First-principles data

tetragonal K2Sn2O3 (P41212, no. 92); r2SCAN+rVV10; volume: 21 Å³ per atom; vs expt.: K2Sn2O3 (R-3m): volume = 21.28 Å³/atom (diffraction)
MoB2O6 (Pbcm); r2SCAN+U+rVV10; volume: 12 Å³ per atom
monoclinic Mg5VO6 (C2/m, no. 12); r2SCAN+U; volume: 9 Å³ per atom
tetragonal BaAg2SiSe4 (I-42m, no. 121); DFT (r2SCAN); volume: 26 Å³ per atom
hexagonal LaOs (P63/mmc, no. 194); DFT (LDA); volume: 25 Å³ per atom
spinel CuIn5S8; r2SCAN+rVV10; volume: 22 Å³ per atom
orthorhombic LaY2In3O9 (Pnma, no. 62); hybrid DFT (HSE06); volume: 13 Å³ per atom
monoclinic LiMgZnAlS4 (Pc, no. 7); DFT (r2SCAN); volume: 20 Å³ per atom
cubic LiHfNiAl (F-43m, no. 216); DFT (r2SCAN); volume: 14 Å³ per atom
rhombohedral TiSnO3 (R3m, no. 160); DFT (r2SCAN); volume: 13 Å³ per atom
monoclinic Hf3Sn2O8 (P21/c, no. 14); DFT (r2SCAN); volume: 14 Å³ per atom
monoclinic NaBeAlTe3 (C2/c, no. 15); r2SCAN+rVV10; volume: 28 Å³ per atom
rhombohedral K7NaSn8O12 (R3, no. 146); hybrid DFT (HSE06); volume: 21 Å³ per atom
tetragonal Ta2NbO3 (P4/mmm, no. 123); DFT (r2SCAN); volume: 12 Å³ per atom
cubic La3Cu3Bi4 (I-43d, no. 220); DFT (r2SCAN); volume: 26 Å³ per atom
tetragonal Fe3CoRh4 (P4/mmm, no. 123); DFT (r2SCAN); volume: 13 Å³ per atom
rhombohedral Bi2SeS2 (R-3m, no. 166); HSE06+D3; volume: 28 Å³ per atom
tetragonal La16RuBi11Te4 (I4/mmm, no. 139); r2SCAN+rVV10; volume: 35 Å³ per atom
Ba3FeW2O12 (C2/c); DFT (r2SCAN); volume: 16 Å³ per atom
orthorhombic PbS (Cmcm, no. 63); r2SCAN+rVV10; volume: 26 Å³ per atom; vs expt.: PbS (Fm-3m): volume = 26.15 Å³/atom (diffraction)
trigonal LiMgNiZn3 (P3m1, no. 156); hybrid DFT (HSE06); volume: 14 Å³ per atom
tetragonal Ti2AuN (P4/nmm, no. 129); DFT (r2SCAN); volume: 13 Å³ per atom
orthorhombic Rb4BaCaH8 (Pmna, no. 53); DFT (r2SCAN); volume: 24 Å³ per atom
PbO2 (P-3m1); DFT (r2SCAN); volume: 15 Å³ per atom; vs expt.: PbO2 (P42/mnm): volume = 13.87 Å³/atom (diffraction)